MgHfZrPd [No. 99] / HSE06 / average DOS within approximately ±0.4 eV of the Fermi level: 0.456 states/eV per atom
ordered Cd0.6Hg0.4S [No. 160] / PBEsol / formation enthalpy: -0.47 eV/atom
HgBr3 [C2] / DD-r2SCANH / calculated energy gap: 3.89 eV
WPd2Ag [No. 123] / PBEsol / average DOS within approximately ±0.2 eV of the Fermi level: 0.459 states/eV per atom / average vF: 5.610 10⁵ m/s / Voigt–Reuss–Hill shear modulus: 81.48 GPa / E_VRH: 214.9 GPa / elastic stiffness constant C11: 359.8 GPa / elastic stiffness constant C12: 95.03 GPa
In3P2As [No. 119] / GFN1-xTB (tight binding) / volume: 27.0 A^3/atom
BeZnS2 [No. 31] / r²SCAN / ρ_calc: 3.413 g cm⁻³ / mean nearest-neighbour (NN) spacing: 2.155 angstrom / unit-cell parameter a: 3.614 angstrom / unit-cell edge length b: 7.277 angstrom / lattice parameter c: 5.126 angstrom / ⟨dNN⟩ (Be site, 4-fold coordination): 2.137 angstrom
zincblende magnesium telluride, -0.8% biaxial strain in the (001) plane / HSE06 / calculated energy gap: 3.27 eV; vs experimental value: unstrained MgTe (F-43m): band gap = 3.6 eV
ZrPt2Ni [No. 123] / HSE06 / Debye characteristic temperature from elastic data: 366.2 K
FrLiS [No. 63] / PBEsol / speed of sound (shear waves, polycrystal): 1.106 km/s / Debye characteristic temperature from elastic data: 113.1 K
BiIn2SbTe6 [Cm] / rVV10 / average DOS within approximately ±0.2 eV of the Fermi level: 0.179 states/eV per atom / Voigt–Reuss–Hill shear modulus: 11.04 GPa / E_VRH: 29.78 GPa / polycrystalline Poisson's ratio ν (Hill average): 0.349
Ba2Ga2O5 [No. 12] / PBEsol / lowest zone-center optical phonon frequency (negative if imaginary): 73.19 1/cm / average high-frequency dielectric constant: 4.240 / average lattice thermal conductivity at 300 K: 2.689 W/m-K / isotropic average of the lattice thermal conductivity tensor at 300 K in the absence of isotopic disorder: 2.692 W/m-K / mean long-wavelength refractive index: 2.059
Rb2TeS2F4 [C2/m] / HSE06 / calculated energy gap: 2.73 eV
CdHg3ZnSe5 [No. 44], at 2 GPa / r²SCAN / unit-cell parameter a: 4.224 angstrom / unit-cell edge length b: 4.224 angstrom / lattice parameter c: 30.23 angstrom / ρ_calc: 7.231 g cm⁻³ / mean nearest-neighbour (NN) spacing: 2.578 angstrom
CdMg3O4 [R-3m] / PBEsol (remark: without LO-TO splitting) / highest-frequency Γ mode without LO–TO splitting: 615 1/cm
AgTeF6 [No. 225], +2.4% biaxial strain in the (111) plane, other dimensions held / PET-MAD-S 1.6 (machine-learned potential) (remark: without LO-TO splitting) / highest-frequency Γ mode without LO–TO splitting: 449 1/cm
rutile titanium dioxide [No. 136] / PBEsol / formation enthalpy: -3.14 eV/atom; vs experimental value: formation enthalpy = -944.75 kJ/mol (rutile, 298.15 K, oxygen combustion calorimetry)